chalcopyrite AgGaSe₂, Sn at the Se position (SnSe), substitution level 1/16 / HISS / calculated widest gap near the Fermi level 0.789 eV / calculated gap between filled and empty levels 0.789 eV; vs expt.: undoped AgGaSe2 (I-42d): band gap 1.76 eV (powder, room-temperature reflectance)
Ag3 Al6 Ta1 Ti2 (I4mm), neutral Ta antisite on the Ag site (TaAg) (next to 6 Ag, 2 Al and 4 Ti), 48 atoms per supercell / DFT-HSE06 / density of states within about 0.4 eV of the Fermi level 0.473 states/eV per atom
Ge4 O9 Sn1 (C2), neutral Sn antisite on the Ge site (SnGe) (site 1 of 3), 28-atom cell, chemical potentials of the pure elements / PET-MAD-S 1.6 (machine-learned potential) / defect formation energy 0.3 eV
Ag2Al (P4/nmm), In substituting for Ag (next to 12 Ag), 1 in 16 / r2SCAN+SOC (remark: doubtful) / density of states within about 0.4 eV of the Fermi level 0.343 states/eV per atom
ZrIrGa5 (P4/mmm), Hf substituting for Zr, 1 in 4 / OFR2 / density of states within about 0.4 eV of the Fermi level 0.366 states/eV per atom
S4 Se2 Sn1 W2, Cl at the Se position (ClSe) (next to 1 Sn and 2 W) in a sheet, doped with 25% chlorine / DFT-PBEsol (remark: doubtful) / work function 5.1 eV
HfPt4S4Se6 (Cm), sheet, 2 layers / optB88-vdW / hole mass (harmonic mean over directions) 0.272 m_e
Pd1 Pt1 Si4 V6 (Pm) / PET-OMat-S (machine-learned potential) / volume 14 Å³/atom
Hf3Ta4TiSi4 (Amm2) / MACE-MPA-0 (machine-learned potential) / volume 17 Å³/atom
Al1 F6 In2(010) slab (C2/m), 3.6 Å thick layer / DFT-r2SCAN / mean distance to the nearest neighbour 1.871 Å / distance between the film's outermost nuclei 2.453 Å / shortest distance between two atoms 1.788 Å
Al1 Au6 Pd2(110) slab (C2/m), 5.8 Å thick layer / DFT-PBEsol / surface energy 1.3 J/m2
tavorite-type FeSO₄F (C2/c), Br at the O position (BrO) (site 1 of 2), substitution level 1/16 / DFT-r2SCAN (remark: not the ground state) / mean distance from the doped site to its nearest neighbour 2.187 Å / change in volume per atom 10.32 %